PET-OMat-S (machine-learned potential) predicts that hexagonal HgS (P6_3mc, no. 186) (remark: without LO-TO splitting) has a top optical phonon of 268 cm⁻¹. Measurements on HgS (P3121) find a highest zone-centre phonon of 342 cm⁻¹ (Raman and infrared spectroscopy).
MACE-MPA-0 (machine-learned potential) predicts that PbHg4Se4Te (I-4m2) (on the lattice of CdHg4Se4Te) (remark: without LO-TO splitting) has a top optical phonon of 155 cm⁻¹.
DFT (LDA) gives tetragonal SnZn2SiAs4 (I-42m, no. 121) (at 1 GPa) (remark: without LO-TO splitting) a top optical phonon of 417 cm⁻¹.
DFT-PBEsol predicts that trigonal Zn5CdS4Se2 (P3m1, no. 156) (+1.12% shear strain between [11-20] and [1-100]) (remark: without LO-TO splitting) has a top optical phonon of 332 cm⁻¹.
PBEsol+D3(BJ) gives rhombohedral AlHgAsSe (R3m, no. 160) (remark: without LO-TO splitting) a top optical phonon of 365 cm⁻¹.
rVV10 gives SnBr2 (C2/m) (+1.5% uniaxial strain along [100]) (remark: without LO-TO splitting) a top optical phonon of 152 cm⁻¹.
PET-MAD-S 1.6 (machine-learned potential) predicts that FeSi-type RuSi (-3% biaxial strain in the (111) plane) (remark: without LO-TO splitting) has a top optical phonon of 433 cm⁻¹.
DFT-PBEsol predicts that rhombohedral CoAlF6 (R-3, no. 148) (remark: without LO-TO splitting) has a top optical phonon of 641 cm⁻¹.
DFT-r2SCAN gives rhombohedral Fe5Mn3 (R32, no. 155) (remark: without LO-TO splitting) a top optical phonon of 371 cm⁻¹.
DFT-r2SCAN predicts that AuInTe2 (P1) (remark: without LO-TO splitting) has a top optical phonon of 191 cm⁻¹.
GFN1-xTB (tight binding) predicts that ZrS (I41md) (remark: without LO-TO splitting) has a top optical phonon of 237 cm⁻¹.
DFT-r2SCAN predicts that hexagonal TlLaO3 (P6_3/mmc, no. 194) (on the lattice of LaInO3) (remark: without LO-TO splitting) has a top optical phonon of 611 cm⁻¹.